Calculated properties

Crystal  Space group  System  Functional  Average volume per atom [A^3/atom]  measured
vacancy-ordered double perovskite caesium hexachloroplumbate(IV)  Fm-3m  -  AM05  35  volume = 31.39 Å³/atom (diffraction)
Pt-Zn-In compound PtZnIn2  P6_3/mmc  -  PET-OMAD-S (machine-learned potential)  19  -
AlCu  P6/mmm  +2.4% uniaxial strain along [1-100]  DFT-HSE06  15  unstrained AlCu (C2/m): volume = 14.03 Å³/atom (diffraction)
Pb2AlNbO6 (lead aluminum niobium oxide)  Fm-3m  -  SevenNet-0 (machine-learned potential)  13  -
GaBNAs  P-6m2  -2% biaxial strain in the (0001) plane  r2SCAN+D3(BJ)  15  -
ScClIBr  C2  -  DFT (LDA)  30  -
Cd5S2SeTe2  R3m  -  DFT-r2SCAN  30  -
Hf2ZrC3 (hafnium zirconium carbide)  I4/mmm  -  r2SCAN+SOC  13  -
NiAs-type magnesium monoxide  P6_3/mmc  -  DFT-r2SCAN  9  MgO (Fm-3m): volume = 9.35 Å³/atom (300 K, diffraction)
Ba3MgO  Pm-3m  -2% biaxial strain in the (001) plane  DFT-r2SCAN  35  -
Ti-Cu-Al compound TiCu2Al  Fm-3m  -  DFT-PBEsol  13  volume = 13.66 Å³/atom (diffraction)
Mg-Rh-Pd-Au compound Mg4RhPd2Au  R-3m  -2% uniaxial strain along [0001]  PET-MAD-S 1.6 (machine-learned potential)  16  -
CaMgAgAuCd  C2221  -  MS1  23  -
Ti-Nb-Mo-Al compound TiNbMoAl5  P4/mmm  -  HSEsol  15  -
Ti2SSeTe2  P3m1  -  rVV10  25  -
BaLaSi2 (barium lanthanum silicide)  Cmcm  -  DFT-PBEsol  28  -